With PBE+D3, we obtain for Ni2MnIn (space group Fm-3m) a lattice parameter a of 5.994 Å. Experiment gives it a = 6.067 Å (L2_1 Heusler, cubic, 293 K, X-ray diffraction).
With SCAN, we obtain for beryllium iodide (space group I4<sub>1</sub>/acd, tetragonal) a lattice parameter a of 12.603 Å and a cell parameter along the c axis of 21.169 Å. Experimentally, BeI2 (I41/acd) has a = 12.19, c = 21.325 Å (diffraction).
Calculations on Li<sub>2</sub>In<sub>2</sub>SiS<sub>6</sub> (space group Cc, monoclinic) with rev-vdW-DF2 yield a lattice parameter a of 12.126 Å, a lattice parameter b of 7.005 Å, a cell parameter along the c axis of 12.117 Å and an angle β between lattice vectors a and c of 110.33 deg. As measured, it has a = 12.074, b = 7.022, c = 12.08 Å (single crystal, 296 K, single-crystal diffraction, on the paper's own axes).
Calculations on MgS (space group F-43m) with BEEF-vdW yield a lattice parameter a of 5.709 Å. In experiments on MgS (F-43m), a = 5.62 Å (zincblende).
With rev-vdW-DF2, we obtain for Gd(NO<sub>3</sub>)(OH)<sub>2</sub> (space group P2<sub>1</sub>, monoclinic) a lattice parameter a of 6.318 Å, a lattice parameter b of 3.724 Å, a cell parameter along the c axis of 7.729 Å and an angle β between lattice vectors a and c of 96.52 deg.
Calculations on orthorhombic osmium diboride (space group Pmmn, orthorhombic) with revPBE+D3 yield a lattice parameter a of 2.849 Å, a lattice parameter b of 4.646 Å and a cell parameter along the c axis of 4.060 Å. Experiment gives it a = 2.873 Å (powder XRD, on the paper's own axes).
With HSE06 hybrid DFT, we obtain for Ag4V2O7 (space group Pbca) (remark: it relaxed far from the starting structure) a lattice parameter a of 10.858 Å, a lattice parameter b of 15.417 Å and a cell parameter along the c axis of 19.761 Å.
Calculations on the rhenium carbide Re<sub>2</sub>C (space group P6<sub>3</sub>/mmc, hexagonal) with HSE06+D3 yield a lattice parameter a of 2.811 Å and a cell parameter along the c axis of 9.728 Å. In experiments on Re2C (P63/mmc), a = 2.842, c = 9.858 Å (powder XRD).
With rev-vdW-DF2, we obtain for cubic Laves phase NbCo<sub>2</sub> a lattice parameter a of 6.689 Å. As measured, it has a = 6.74 Å (Cu2Mg type (C15)).
With LAK, we obtain for D022 vanadium trialuminide a lattice parameter a of 3.759 Å and a cell parameter along the c axis of 8.269 Å. When VAl3 (I4/mmm) is measured, a = 3.78, c = 8.321 Å (diffraction).
Calculations on lawrencite (FeCl2) (space group R-3m) with r2SCAN+D4 yield a lattice parameter a of 3.554 Å and a cell parameter along the c axis of 17.604 Å. In the lab, it shows a = 3.579 Å (CdCl2 type).
With PBE+U, we obtain for potassium ytterbium tungstate (space group C2/c, monoclinic) a lattice parameter a of 10.895 Å, a lattice parameter b of 10.493 Å, a cell parameter along the c axis of 7.555 Å and an angle β between lattice vectors a and c of 131.23 deg.
With vdW-DF3-opt2, we obtain for KAg<sub>2</sub>SbS<sub>3</sub> (space group P-1, triclinic) a lattice parameter a of 6.709 Å, a lattice parameter b of 9.397 Å, a cell parameter along the c axis of 10.772 Å, a lattice angle α of 90.17 deg, an angle β between lattice vectors a and c of 93.38 deg and a γ of 91.02 deg.
Calculations on intermetallic PdPb<sub>2</sub> (space group I4/mcm, tetragonal) with vdW-DF2 yield a lattice parameter a of 7.321 Å and a cell parameter along the c axis of 6.199 Å. When it is measured, a = 6.849, c = 5.833 Å (CuAl2 type, X-ray diffraction).
With r2SCAN meta-GGA, we obtain for intermetallic RbBi<sub>2</sub> (space group Fd-3m, cubic) a lattice parameter a of 9.628 Å. Measurements on RbBi2 (Fd-3m) find a = 9.601 Å (C15 Cu2Mg type).
With rVV10, we obtain for CdMoTeO6 (space group P-421m) a lattice parameter a of 5.346 Å and a cell parameter along the c axis of 9.104 Å. Measurements on CdMoTeO6 (P-421m) find a = 5.284, c = 9.059 Å (powder X-ray diffraction).
With rVV10, we obtain for trirutile nickel tantalate a lattice parameter a of 4.786 Å and a cell parameter along the c axis of 9.199 Å. Measurements on it find a = 4.716, c = 9.116 Å (50 K, neutron powder diffraction).
With revPBE, we obtain for zircon-type lutetium phosphate a lattice parameter a of 6.951 Å and a cell parameter along the c axis of 6.020 Å. In the lab, it shows a = 6.798, c = 5.961 Å (zircon).
With r2SCAN meta-GGA, we obtain for 1:2 ordered perovskite barium magnesium tantalate a lattice parameter a of 5.781 Å and a cell parameter along the c axis of 7.102 Å. In the lab, it shows a = 5.774, c = 7.095 Å (hexagonal perovskite, ceramic, 298 K).
With AM05, we obtain for Ca<sub>5</sub>(BO<sub>3</sub>)<sub>3</sub>F (space group Cm, monoclinic) a lattice parameter a of 8.118 Å, a lattice parameter b of 16.062 Å, a cell parameter along the c axis of 3.531 Å and an angle β between lattice vectors a and c of 100.64 deg. As measured, it has a = 8.129, b = 16.051, c = 3.539 Å (diffraction structure determination, on the paper's own axes).
With PBE0, we obtain for rock-salt CaTe (space group Fm-3m) a lattice parameter a of 6.381 Å. Experimentally, CaTe (Fm-3m) has a = 6.35 Å (NaCl type, 298 K).
With r2SCAN+D4, we obtain for geikielite (magnesium titanate) (space group R-3, rhombohedral) a lattice parameter a of 5.043 Å and a cell parameter along the c axis of 13.835 Å. In experiments on it, a = 5.054, c = 13.898 Å (geikielite, ilmenite type, 299 K, X-ray diffraction).
With RPBE, we obtain for SnNb2O6 (space group C2/c) a lattice parameter a of 17.513 Å, a lattice parameter b of 4.967 Å, a cell parameter along the c axis of 5.769 Å and an angle β between lattice vectors a and c of 92.61 deg. Experimentally, SnNb2O6 (C2/c) has a = 17.12 Å (film, 20 nm, X-ray diffraction, on the paper's own axes).
With MS2, we obtain for orthorhombic potassium cyanide (space group Pmmn, orthorhombic) a lattice parameter a of 4.210 Å, a lattice parameter b of 6.097 Å and a cell parameter along the c axis of 5.293 Å. Experimentally, it has a = 4.187 Å (45 K, time-of-flight neutron powder diffraction, on the paper's own axes).
With AM05, we obtain for the iridium germanide IrGe (space group Pnma, orthorhombic) a lattice parameter a of 5.548 Å, a lattice parameter b of 3.535 Å and a cell parameter along the c axis of 6.242 Å. Experiment gives IrGe (Pnma) a = 5.6, b = 3.494, c = 6.287 Å (295 K, powder X-ray diffraction, on the paper's own axes).
Calculations on skutterudite rhodium triantimonide with HSEsol yield a lattice parameter a of 9.179 Å. Measurements on it find a = 9.232 Å (skutterudite, 298 K).
Calculations on Pb3BiV3O12 (space group Cc) with rev-vdW-DF2 yield a lattice parameter a of 10.812 Å, a lattice parameter b of 15.286 Å, a cell parameter along the c axis of 9.358 Å and an angle β between lattice vectors a and c of 125.29 deg.
With vdW-DF-cx, we obtain for AlB2-type scandium diboride (space group P6/mmm, hexagonal) a lattice parameter a of 3.138 Å and a cell parameter along the c axis of 3.497 Å. When it is measured, a = 3.146, c = 3.518 Å (hexagonal).
Calculations on Cs<sub>2</sub>Ba<sub>3</sub>(P<sub>2</sub>O<sub>7</sub>)<sub>2</sub> (space group P2<sub>1</sub>2<sub>1</sub>2<sub>1</sub>, orthorhombic) with PBE+D3 yield a lattice parameter a of 9.011 Å, a lattice parameter b of 9.670 Å and a cell parameter along the c axis of 18.809 Å. Experimentally, Cs2Ba3(P2O7)2 (P212121) has a = 9.017, b = 9.606, c = 18.689 Å (296 K, diffraction, on the paper's own axes).
With HSE06 hybrid DFT, we obtain for A15 Nb<sub>3</sub>Pb a lattice parameter a of 5.323 Å. Measurements on Nb3Pb (Pm-3n) find a = 5.27 Å (Cr3Si type).
With DFT (PBE), we obtain for TmZn (space group Pm-3m) a lattice parameter a of 3.520 Å. Measurements on it find a = 3.516 Å (CsCl type, 298 K).
Calculations on Mn2ZnAs2 (space group P-3m1) with DFT (PBE) yield a lattice parameter a of 3.971 Å and a cell parameter along the c axis of 6.628 Å. Measurements on it find a = 4.099, c = 6.572 Å (diffraction).